Computed values

PET-OMat-S (machine-learned potential) gives Se₂Sn (I4̄2d) (-1.5% uniaxial strain along [110]) (remark: without LO-TO splitting) a highest-frequency Γ mode without LO–TO splitting of 231 cm-1.
PET-MAD-S 1.6 (machine-learned potential) predicts that PtRhZr (P6₃/mmc) (remark: without LO-TO splitting) has a highest-frequency Γ mode without LO–TO splitting of 187 cm-1.
HSE06+D3 gives ε-InSe (+1.12% shear strain between [1-100] and [0001]) (remark: without LO-TO splitting) a highest-frequency Γ mode without LO–TO splitting of 230 cm-1. As measured, unstrained InSe (P-6m2) has a highest zone-centre phonon of 226 cm⁻¹ (Raman scattering).
DFT (PBEsol) predicts that CoPdV₆ (Pm3̄) (remark: without LO-TO splitting) has a highest-frequency Γ mode without LO–TO splitting of 313 cm-1.
PET-MAD-S 1.6 (machine-learned potential) gives Pd4AuIn (C2/m) (at 6 GPa) (remark: without LO-TO splitting) a highest-frequency Γ mode without LO–TO splitting of 209 cm-1.
DFT (PBEsol) predicts that CrMn2Ru (Fm-3m) (remark: doubtful; without LO-TO splitting) has a highest-frequency Γ mode without LO–TO splitting of 232 cm-1.
DFT (r2SCAN) predicts that YTaAs (I4/mmm) (+2.25% biaxial strain in the (001) plane, other dimensions held) (remark: without LO-TO splitting) has a highest-frequency Γ mode without LO–TO splitting of 204 cm-1.
DFT (PBEsol) predicts that Cs2NaZnF6 (Fm-3m) (at 4 GPa) (remark: without LO-TO splitting) has a highest-frequency Γ mode without LO–TO splitting of 427 cm-1.
rVV10 gives ordered In₀.₅Ga₀.₅Se (R3m) (remark: without LO-TO splitting) a highest-frequency Γ mode without LO–TO splitting of 273 cm-1.
PBEsol0+SOC predicts that ordered Mg₀.₂Cd₀.₈O (I4̄) (-2.25% uniaxial strain along [001], other dimensions held) (remark: without LO-TO splitting) has a highest-frequency Γ mode without LO–TO splitting of 549 cm-1.
hybrid DFT (HSE06) gives AgHf (P2₁/m) (remark: without LO-TO splitting) a highest-frequency Γ mode without LO–TO splitting of 182 cm-1.
PET-OMAD-S+D3(BJ) (machine-learned potential) predicts that SrCa2NAs (P4/mmm) (remark: without LO-TO splitting) has a highest-frequency Γ mode without LO–TO splitting of 361 cm-1.
HSE06+D3 gives InGaS3 (Cmc21) (-0.75% biaxial strain in the (010) plane) (remark: without LO-TO splitting) a highest-frequency Γ mode without LO–TO splitting of 401 cm-1.
PET-OMAD-S (machine-learned potential) gives BaVBiO6 (P312) (remark: without LO-TO splitting) a highest-frequency Γ mode without LO–TO splitting of 649 cm-1.
r2SCAN+D3(BJ) gives ClOYb (R3̄m) (at 2 GPa) (remark: without LO-TO splitting) a highest-frequency Γ mode without LO–TO splitting of 473 cm-1.
hybrid DFT (HSE06) predicts that AgZn₃ (Cmmm) (on the lattice of Cd3Ag) (remark: without LO-TO splitting) has a highest-frequency Γ mode without LO–TO splitting of 79 cm-1.
hybrid DFT (HSE06) predicts that CuTi₃ (P4/mmm) (remark: without LO-TO splitting) has a highest-frequency Γ mode without LO–TO splitting of 267 cm-1.
PET-OMat-S (machine-learned potential) predicts that In₂PdSn (Cmmm) (remark: without LO-TO splitting) has a highest-frequency Γ mode without LO–TO splitting of 191 cm-1.
MACE-MPA-0 (machine-learned potential) predicts that antiperovskite OSnSr₃ (+2.4% biaxial strain in the (001) plane, other dimensions held) (remark: without LO-TO splitting) has a highest-frequency Γ mode without LO–TO splitting of 223 cm-1.
DFT (r2SCAN) predicts that ScPdNi4 (F-43m) (+1.5% uniaxial strain along [110]) (remark: without LO-TO splitting) has a highest-frequency Γ mode without LO–TO splitting of 362 cm-1.
DFT (r2SCAN) predicts that AgAl₄ (R3̄m) (+2% uniaxial strain along [11-20], other dimensions held) (remark: without LO-TO splitting) has a highest-frequency Γ mode without LO–TO splitting of 334 cm-1.
BLYP gives Bi₂Ca₄O (I4/mmm) (remark: without LO-TO splitting) a highest-frequency Γ mode without LO–TO splitting of 283 cm-1.
DFT (LDA) gives NbPd (P4/nmm) (remark: without LO-TO splitting) a highest-frequency Γ mode without LO–TO splitting of 234 cm-1.
PET-OMAD-S (machine-learned potential) predicts that ZnS (R3m) (remark: without LO-TO splitting) has a highest-frequency Γ mode without LO–TO splitting of 336 cm-1. When ZnS (F-43m) is measured, the highest zone-centre phonon is 276.9 cm⁻¹ (inelastic neutron scattering at room temperature).